Calculated properties

| compound | symmetry | system | theory | remark | result | measured |
|---|---|---|---|---|---|---|
| L12 Pd₃Sn | - | Y substitutional on Sn (Y_Sn), substitution level 1/8 | WC | doubtful: it includes the strain energy of another functional's geometry | substitutional energy -1.3 eV | - |
| tetragonal CoPd₃ | I4/mmm, no. 139 | (100) surface plane, d_slab = 7.6 Å | DFT (PBEsol) | - | mean density of states in a window of roughly ±0.2 eV centred on E_F 1.438 states/eV per atom; spin polarization around the Fermi energy -70.46 %; highest spin magnetic moment among all atomic sites 2.201 μB | - |
| rhombohedral NiGaF₆ | R3̄, no. 148 | (101̄0) surface plane, d_slab = 7.1 Å | DFT-LDA | - | highest spin magnetic moment among all atomic sites 1.942 μB | - |
| rhombohedral TbC₃O₆H₃ | R3m, no. 160 | - | HSE12s | - | highest spin magnetic moment among all atomic sites 5.960 μB | ordered moment = 8.86 μB (for Tb, 1.5 K, neutron powder diffraction in a 3 T field) |